- cubic Cs₂GeF₆ (caesium hexafluorogermanate) in Fm3̄m, #225: PET-MAD-S 1.6+D3(BJ) (machine-learned potential) atomic volume 19.7 A^3/atom [lab value: volume 20.18 Å³/atom (diffraction)]